r2SCAN shifted to the HSE06 gap gives hexagonal CrSi$_{2}$ a static refractive index n(0) of 4.54, an ion-clamped dielectric constant of 20.6, an index of refraction n for 589 nm light of 5.85, a long-wavelength Δn of 0.279, a birefringence (λ = 589 nm) of 1.545 and an energy at which direct absorption first reaches 1 per micrometre of 1.73 eV. In the lab, it shows an electronic permittivity of 30 (optical reflectivity). In the lab, CrSi2 (P6222) shows a refractive index of 5.3 (film, optical constants measured by Bost and Mahan).
r2SCAN+U shifted to the HSE06 gap predicts that EuFeP2O7 (P-1) has a static refractive index n(0) of 1.78, an ion-clamped dielectric constant of 3.16, an index of refraction n for 589 nm light of 1.98, a long-wavelength Δn of 0.096, a birefringence (λ = 589 nm) of 0.396 and an energy at which direct absorption first reaches 1 per micrometre of 2.27 eV.
r2SCAN shifted to the HSE06 gap predicts that Nd3NiGaSe7 (P63) has a static refractive index n(0) of 2.70, an ion-clamped dielectric constant of 7.31, an index of refraction n for 589 nm light of 2.97, a long-wavelength Δn of 0.034, a birefringence (λ = 589 nm) of 0.096 and an energy at which direct absorption first reaches 1 per micrometre of 2.40 eV.
r2SCAN shifted to the HSE06 gap gives Li$_{4}$O$_{6}$RuZr (C2) a static refractive index n(0) of 2.11, an ion-clamped dielectric constant of 4.46, an index of refraction n for 589 nm light of 2.32, a long-wavelength Δn of 0.168, a birefringence (λ = 589 nm) of 0.493 and an energy at which direct absorption first reaches 1 per micrometre of 1.95 eV.
r2SCAN shifted to the HSE06 gap predicts that CsF$_{2}$HO$_{6}$S$_{2}$ (C2/c) has a static refractive index n(0) of 1.49, an ion-clamped dielectric constant of 2.23, an index of refraction n for 589 nm light of 1.50, a long-wavelength Δn of 0.040, a birefringence (λ = 589 nm) of 0.042 and an Abbe number V$_{d}$ of 85.
r2SCAN+U shifted to the HSE06 gap predicts that Cr$_{2}$GaNa$_{3}$O$_{6}$ (C2/m) has a static refractive index n(0) of 1.88, an ion-clamped dielectric constant of 3.54, an index of refraction n for 589 nm light of 1.91, a long-wavelength Δn of 0.123, a birefringence (λ = 589 nm) of 0.134 and an Abbe number V$_{d}$ of 39.
r2SCAN shifted to the HSE06 gap predicts that Fe$_{2}$RaS$_{4}$ (I4/m) has a static refractive index n(0) of 2.56, an ion-clamped dielectric constant of 6.56, an index of refraction n for 589 nm light of 2.88, a long-wavelength Δn of 0.293, a birefringence (λ = 589 nm) of 0.404 and an energy at which direct absorption first reaches 1 per micrometre of 2.70 eV.
r2SCAN shifted to the HSE06 gap gives O$_{6}$PdSr$_{2}$Zr (P2$_{1}$/c) a static refractive index n(0) of 2.29, an ion-clamped dielectric constant of 5.24, an index of refraction n for 589 nm light of 2.41, a long-wavelength Δn of 0.009, a birefringence (λ = 589 nm) of 0.009 and an Abbe number V$_{d}$ of 13.
r2SCAN shifted to the HSE06 gap + spin-orbit coupling gives Hg5At2 (C2/m) a static refractive index n(0) of 4.14, an ion-clamped dielectric constant of 17.1, an index of refraction n for 589 nm light of 3.73, a long-wavelength Δn of 1.061, a birefringence (λ = 589 nm) of 0.252 and an energy at which direct absorption first reaches 1 per micrometre of 0.70 eV.
r2SCAN+rVV10 shifted to the HSE06 gap gives Pu$_{2}$Rb$_{2}$S$_{6}$Zr (C2/m) a static refractive index n(0) of 2.26, an ion-clamped dielectric constant of 5.13, an index of refraction n for 589 nm light of 2.48, a long-wavelength Δn of 0.323, a birefringence (λ = 589 nm) of 0.538 and an energy at which direct absorption first reaches 1 per micrometre of 2.31 eV.
r2SCAN+rVV10 shifted to the HSE06 gap predicts that HgGa2Br8 (C2/m) has a static refractive index n(0) of 1.96, an ion-clamped dielectric constant of 3.83, an index of refraction n for 589 nm light of 2.03, a long-wavelength Δn of 0.088, a birefringence (λ = 589 nm) of 0.100 and an Abbe number V$_{d}$ of 17.
r2SCAN shifted to the HSE06 gap gives HfLiS$_{4}$Y (Imma) a static refractive index n(0) of 2.39, an ion-clamped dielectric constant of 5.72, an index of refraction n for 589 nm light of 2.58, a long-wavelength Δn of 0.106, a birefringence (λ = 589 nm) of 0.185 and an energy at which direct absorption first reaches 1 per micrometre of 2.54 eV.